Simulation summary

Formula; Symmetry; Theory; Remark; Heat of formation [eV atom⁻¹]; observed
orthorhombic In3BP2Sb2; Pmm2, orthorhombic; DFT (LDA); doubtful: it includes the strain energy of another functional's geometry; 0.2; -
monoclinic CaZrHf2O7; C2, monoclinic; DFT-r2SCAN; -; -3.6; -
MgAg4P2; P42/mnm; DFT-HSE06; -; -0.1; -
tetragonal AlSc2Zr; P4/mmm, tetragonal; WC; -; -0.3; -
tetragonal HfPdAl2; P4/mmm, tetragonal; DFT-r2SCAN; -; -0.6; -
tetragonal Sc3Ru2Tl; P4/mmm, tetragonal; rev-vdW-DF2; doubtful: it includes the strain energy of another functional's geometry; -0.6; -
tetragonal ScCuOTe; P4/nmm, tetragonal; DFT (LDA); doubtful: it includes the strain energy of another functional's geometry; -1.8; -
Al4P3N; P-43m; DFT (LDA); -; -0.7; -
rhombohedral Hf2GaC; R-3m, rhombohedral; PET-OMat-S (machine-learned potential); -; -0.8; -
tetragonal NaScGeO4; I-4, tetragonal; SevenNet-l3i5 (machine-learned potential); -; -2.3; -
Cu10AgAu; C2/m; DFT-r2SCAN; -; 0.0; -
orthorhombic Ga5N2As3; Imm2, orthorhombic; mBEEF; -; -0.3; -
Co3RuGeSi3; R3; DFT-r2SCAN; -; -0.4; -
YAlWO6; P312; mBEEF; -; -3.1; -
orthorhombic Ir2GeSb; Pmc21, orthorhombic; TPSS; doubtful: it includes the strain energy of another functional's geometry; -0.3; -
triclinic Hf2Nb3V3S12; P1, triclinic; DFT (LDA); doubtful: it includes the strain energy of another functional's geometry; -1.2; -
trigonal ordered Cs1.5Rb0.5NaSb; P3m1, trigonal; DFT (LDA); doubtful: it includes the strain energy of another functional's geometry; -0.5; -
orthorhombic CsNbS3; Amm2, orthorhombic; DFT-PBEsol; -; -1.0; -
tetragonal BeZn3Se4; I-42m, tetragonal; PBEsol+D3(BJ); -; -0.6; -
AgAsSe; P-3m1; r²SCAN+D3(BJ); -; 0.1; -
orthorhombic ordered ZnS0.25Se0.25Te0.5; Amm2, orthorhombic; DFT (LDA); -; -0.5; -
cubic ScRh3; Pm-3m, cubic; DFT-HSE06; -; -0.8; formation enthalpy = -207 kJ/mol (give or take 0.015, by direct synthesis calorimetry)
hexagonal Ti2RuNiAl2; P-6m2, hexagonal; DFT-PBEsol; -; -0.5; -
CoNi3Mn2; P2/m; optB88-vdW; "not the ground state; doubtful: it includes the strain energy of another functional's geometry"; 0.0; -
orthorhombic nickel disulphide; Pnnm, orthorhombic; OFR2; -; -0.4; NiS2 (cubic, Pa-3): formation enthalpy = -131.38 kJ/mol, or -0.45388 eV/atom (298.15 K)
monoclinic KO2Cl; C2/c, monoclinic; DFT (LDA); doubtful: it includes the strain energy of another functional's geometry; -1.0; -
rhombohedral HgSnF6; R-3, rhombohedral; DFT (LDA); -; -2.3; -
monoclinic indium digermanate; P21/c, monoclinic; optB88-vdW; doubtful: it includes the strain energy of another functional's geometry; -1.8; -
K2Li2SrP2; R-3m; DFT-r2SCAN; -; -0.7; -
hexagonal ferrous sulfide; P63/mmc, hexagonal; SCAN+rVV10; -; -0.3; FeS (pyrrhotite-α): formation enthalpy = -100 kJ/mol, or -0.5182 eV/atom (298 K)
Ag3Si2; R-3m; WC; -; 0.2; -
orthorhombic NbRuIrMo; Pmmm, orthorhombic; MACE-MPA-0 (machine-learned potential); -; -0.2; -